hybrid DFT (HSE06) gives ordered ZrSSe0.5Te0.5 (P3m1, trigonal) (remark: doubtful: it includes the strain energy of another functional's geometry) an energy of formation of -1.52 eV per atom. r2SCAN+D3(BJ) predicts that ordered HfS0.6SeTe0.4 (P3m1, trigonal) has an energy of formation of -1.52 eV per atom. DFT (r2SCAN) predicts that AgScSe2 (R3m, rhombohedral) has an energy of formation of -1.28 eV per atom. PET-OMAD-S (machine-learned potential) gives AuGaS2 (R-3m, rhombohedral) an energy of formation of -0.41 eV per atom. DFT (r2SCAN) predicts that ordered PbS0.25Se0.5Te0.25 (R3m, rhombohedral) has an energy of formation of -0.63 eV per atom. DFT (r2SCAN) gives ZrVSb (I4/mmm) an energy of formation of -0.54 eV per atom. PBEsol+D3(BJ)-ATM predicts that AlHfIrMg (F-43m, cubic) has an energy of formation of -0.65 eV per atom. DFT-PBEsol gives Cu4PdTa (F-43m, cubic) an energy of formation of -0.12 eV per atom. r2SCAN+SOC gives Pt2ScSn (I4/mmm, tetragonal) an energy of formation of -0.89 eV per atom. DFT (r2SCAN) predicts that InAl3N3As (P3m1) has an energy of formation of -0.68 eV per atom. DFT (r2SCAN) gives LaGaF6 (R-3) (remark: doubtful) an energy of formation of -3.62 eV per atom. optPBE-vdW predicts that ordered NaCd0.5Zn1.5Al0.5Ga0.5S4 (P1, triclinic) has an energy of formation of -1.04 eV per atom. r2SCAN+rVV10 gives BaCuGe (P63/mmc, hexagonal) (remark: doubtful: it includes the strain energy of another functional's geometry) an energy of formation of -0.42 eV per atom. DFT (LDA) predicts that IrPtSn4 (P4/mmm, tetragonal) has an energy of formation of -0.42 eV per atom. DFT-PBEsol gives Mg2Pt (C2/c) an energy of formation of -0.59 eV per atom. In experiments on Mg2Pt (I4/mcm), the formation enthalpy is -195.6 kJ/mol, or -0.6758 eV/atom (powder, 298 K, solution calorimetry in tin). DFT (r2SCAN) gives AgLaCuGa2 (I-4m2) an energy of formation of -0.44 eV per atom. PET-MAD-S 1.6 (machine-learned potential) predicts that C4Nb2TaTi (Pmmm, orthorhombic) has an energy of formation of -0.82 eV per atom. TM predicts that AsAuSr2 (Fm-3m, cubic) has an energy of formation of -0.92 eV per atom. AM05 gives ordered In0.4Al0.6P0.4As0.6 (R3m, rhombohedral) (remark: doubtful: it includes the strain energy of another functional's geometry) an energy of formation of -0.32 eV per atom. DFT (LDA) predicts that Hg2SSe2Zn (Imm2, orthorhombic) (remark: doubtful: it includes the strain energy of another functional's geometry) has an energy of formation of -0.35 eV per atom. r2SCAN+rVV10 predicts that ordered SnS0.5SeTe0.5 (P3m1, trigonal) has an energy of formation of -0.37 eV per atom. AM05 predicts that Cu2Te4VY (P2/m, monoclinic) (remark: doubtful: it includes the strain energy of another functional's geometry) has an energy of formation of -0.43 eV per atom. DFT (r2SCAN) predicts that MnP-type TeZr (Pnma, orthorhombic) has an energy of formation of -1.02 eV per atom. SCAN gives TaSc2Ru3 (P4/mmm) (remark: doubtful: it includes the strain energy of another functional's geometry) an energy of formation of -0.72 eV per atom.